Calculated properties

Crystal & Symmetry & Theory & Theoretical widest band gap in the vicinity of the Fermi level [eV] & Theoretical energy gap between occupied and unoccupied states [eV] & lab value \\
\hline
rhombohedral MgGeN2 & R-3m & DFT (PBE) & 2.266 & 2.266 & MgGeN2 (Pna21): band gap = 4.28 eV (film, optical transmittance) \\